Calculated properties

Within DFT (r2SCAN), tetragonal HfO₂ is found to have a volume of 11.1 Å³ per atom. Experimentally, HfO2 (P21/c) has a volume of 11.53 Å³/atom (diffraction).

monoclinic BiGeSbTe₄ [C2/m] (-1.6% (001) biaxial strain) was studied in DFT (PBEsol), where its volume equals 29.3 Å³ per atom.